Simulation summary

With HSE, we obtain for CsDy2Cl7 (Pnma) (remark: 4f levels left out) a computed least direct gap of 5.85 eV and a computed band gap with spin-orbit coupling of 5.82 eV.

With r2SCAN+U, we obtain for tetragonal CaCuF4 (I4/mcm) a computed least direct gap of 3.83 eV.

Calculations on orthorhombic BiMg2VO6 (Pnma) with r²SCAN yield a computed least direct gap of 3.74 eV.

Calculations on orthorhombic Cs2Te2 (Pbam) with HSEsol yield a computed least direct gap of 1.89 eV, a computed band gap with spin-orbit coupling of 1.70 eV, a density of 5.01 g/cm³ and an energy above competing phases of -28 meV/atom.

With HSE06+D3, we obtain for cubic Li9NS3 (Pm-3m) a computed least direct gap of 3.49 eV, a density of 1.91 g/cm³ and an energy above competing phases of 0 meV/atom.

As measured, HgCd4Te5 (alloy, F-43m) has a band gap of 1.05 eV (300 K, optical transmission). With HSE, we obtain for HgCd4Te5 (R3m) a computed least direct gap of 0.98 eV.

Calculations on hexagonal Te2Se (P63mc) with HSE yield a computed least direct gap of 0.96 eV and a computed band gap with spin-orbit coupling of 0.51 eV.

With HSE, we obtain for Zn2In2O5 (R3m) a computed least direct gap of 2.47 eV, a density of 6.29 g/cm³ and an energy above competing phases of 86 meV/atom.

Calculations on monoclinic ZrSi2O6 (C2/c) with HSE yield a computed least direct gap of 6.88 eV and a computed band gap with spin-orbit coupling of 6.79 eV.

Calculations on triclinic Sb2O(SO4)(TeO3) (P-1) with HSE yield a computed least direct gap of 4.89 eV.

With HSE, we obtain for orthorhombic La3WO7 (Cmcm) a computed least direct gap of 1.10 eV, a density of 7.30 g/cm³ and an energy above competing phases of 44 meV/atom.

In experiments on NaIn5S8 (alloy, Fd-3m), the band gap is 2.4 eV (optical gap). With r2SCAN+rVV10, we obtain for rhombohedral NaIn5S8 (R-3m) a computed least direct gap of 1.09 eV.

With HSE, we obtain for monoclinic ScSbSe3 (P21/m) a computed least direct gap of 1.49 eV.

With HSE, we obtain for cubic Cs2NaHoCl6 (Fm-3m) (remark: 4f levels left out) a computed least direct gap of 6.65 eV.

Calculations on BaLaMgRuO6 (I-4) with HSE yield a computed least direct gap of 2.60 eV and a computed band gap with spin-orbit coupling of 2.46 eV.

With HSE, we obtain for monoclinic NaNdFeWO6 (P21) (remark: 4f levels left out) a computed least direct gap of 1.80 eV and a computed band gap with spin-orbit coupling of 1.74 eV.